Simulation summary

Q: What does a Pourbaix diagram (r²SCAN+rVV10, with tabulated energies of ions and oxides) give for Ir3Sb2Te4 (space group P21/c)?
A: The maximum Pourbaix decomposition energy at pH 13 from −0.7 to 0.7 V is 0.74 eV/atom.

Q: What does a Pourbaix diagram (r²SCAN+rVV10, with tabulated energies of ions and oxides) give for KInSe$_{2}$ (space group I$\bar{4}$2d)?
A: The maximum Pourbaix decomposition energy at pH 13 from −0.7 to 0.7 V is 1.09 eV/atom.